Computed values

tungsten disulfide, two-dimensional structure; revPBE; valence band maximum below the vacuum level 5.58 eV
MgCdPbZnTe4 (Cm), 2 + 2 superlattice; DFT-PBEsol; enthalpy of formation -0.36 eV/atom
trigonal Br3I3MgSn2 (P-31m), 2 + 2 superlattice; DFT (LDA); enthalpy of formation -1.08 eV/atom
LiSc (P4/nmm), 2 + 2 superlattice; DFT-PBEsol; DOS within ~0.4 eV of E_F 1.329 states/eV per atom
tetragonal CGePb4Sn2 (P-4m2), 2 + 2 superlattice; DFT (LDA) (remark: doubtful: it relaxed to a cell whose proportions differ from the given one's by over 8%); enthalpy of formation 0.65 eV/atom
monoclinic HfS2SeTeZr (Pm), 2 + 2 superlattice; DFT (LDA) (remark: doubtful: it includes the strain energy of another functional's geometry); enthalpy of formation -1.37 eV/atom
Zn2GeSe2S2 (Fmm2), 1 + 1 superlattice; PW91; direction-averaged hole mass m_h (harmonic mean) 0.373 m_e
monoclinic Ge4NiPdPt2 (Pm), 1 + 1 superlattice; optB88-vdW; enthalpy of formation -0.34 eV/atom
ScSbTe3, sheet, two layers, turned 180°, Te over Sb; r2SCAN+D3(BJ); adhesion energy between the two layers 0.310 J/m2
Cu6GaSn (P-3m1), 2 + 2 superlattice; SevenNet-0 (machine-learned potential); volume 13.5 Å³ per atom
hafnium diselenide, two-dimensional structure; PBE+D3(BJ); electron affinity 4.96 eV
gallium telluride, two-dimensional structure, two layers, turned 180°, Te over Ga; PBE+D3; valence band maximum below the vacuum level 4.93 eV
MoSeTe, two-dimensional structure, two layers, turned 180°, Se over Mo; PBE+D3(BJ) (remark: doubtful); valence band maximum below the vacuum level 4.16 eV
trigonal MoS3SeW (P3m1), 2 + 2 superlattice; PBE+D3(BJ); density 7.028 g/cm³; mean nearest-neighbour distance 2.426 angstrom; unit-cell parameter a 3.182 angstrom; lattice parameter c 24.52 angstrom; average nearest-neighbor distance around W (CN = 6) 2.440 angstrom; average nearest-neighbor distance around Mo (CN = 6) 2.432 angstrom
HfSSe, sheet, two layers, parallel, S over S; DFT (LDA) (remark: doubtful); electron affinity 5.38 eV
tetragonal Ag2AlCu (P4/mmm); DFT-PBE; DOS within ~0.4 eV of E_F 0.281 states/eV per atom
SnHfO4 (Cmmm); DFT-PBEsol (remark: doubtful: it includes the strain energy of another functional's geometry); enthalpy of formation -2.62 eV/atom
GeSb2Se4, two-dimensional structure, two layers, turned 180°, Se over Sb; rev-vdW-DF2 (remark: doubtful); adhesion energy between the two layers 0.340 J/m2
tetragonal CrN2Ti (P4/mmm), 3 + 3 superlattice; DFT-PBEsol (remark: not the ground state); DOS within ~0.4 eV of E_F 0.613 states/eV per atom; spin polarization ratio near the Fermi energy 34.40 %; largest on-site spin moment 1.935 μ_B
wurtzite cadmium telluride (P63mc); Stillinger-Weber (force field); volume 34.0 Å³ per atom [experiment: CdTe (F-43m): volume = 34.01 Å³/atom (diffraction)]
Al2SSe, two-dimensional structure; BLYP+D3 (remark: doubtful); valence band maximum below the vacuum level 5.68 eV
trigonal AlGaN2 (P3m1), 1 + 1 superlattice; DFT-PBE; density 4.623 g/cm³; mean nearest-neighbour distance 1.922 angstrom; unit-cell parameter a 3.172 angstrom; lattice parameter c 5.143 angstrom; average nearest-neighbor distance around Ga (CN = 4) 1.959 angstrom; average nearest-neighbor distance around Al (CN = 4) 1.917 angstrom
monoclinic AsBi2Ga4P (Cm); DFT (LDA); volume 26.1 Å³ per atom
Al2SeTe, two-dimensional structure, two layers, parallel, Se over Al; PBEsol+D3(BJ); calculated min. direct gap 1.716 eV
4H-zinc selenide; Stillinger-Weber (force field); volume 22.8 Å³ per atom [experiment: ZnSe (F-43m): volume = 22.55 Å³/atom (diffraction)]
hexagonal CuLaSn (P63/mmc); PBE+D3 (remark: doubtful: the average over energy may be far from the value at the Fermi level itself, and can even change the other way); DOS within ~0.4 eV of E_F 0.492 states/eV per atom
GaInSe2, two-dimensional structure; PBE+D3(BJ); unit-cell parameter a 3.891 angstrom; mean nearest-neighbour distance 2.573 angstrom; thickness excluding van der Waals radii 5.133 angstrom
rhombohedral C2FeMnO6 (R32), 2 + 2 superlattice; DFT-PBEsol (remark: not the ground state); enthalpy of formation -1.33 eV/atom
molybdenum ditelluride, two-dimensional structure; rev-vdW-DF2; calculated min. direct gap 1.098 eV
antimony selenide, two-dimensional structure, two layers, turned 180°, Se over a deeper Se; PBE+D3(BJ); electron affinity 4.84 eV
Ta2NbVC4 (P-6m2), 2 + 2 superlattice; SevenNet-l3i5 (machine-learned potential); volume 11.2 Å³ per atom
Ta2NbCrP4 (Pmm2), 1 + 1 superlattice; PET-OMat-S (machine-learned potential); G_VRH 105.6 GPa; isotropic Young's modulus in the Voigt–Reuss–Hill (VRH) scheme 266.2 GPa; isotropic Poisson ratio (VRH) 0.260; polycrystalline P-wave velocity 6.146 km/s; transverse sound velocity v_t of the polycrystalline aggregate 3.501 km/s; elastic-constant Debye temperature T_D 467.8 K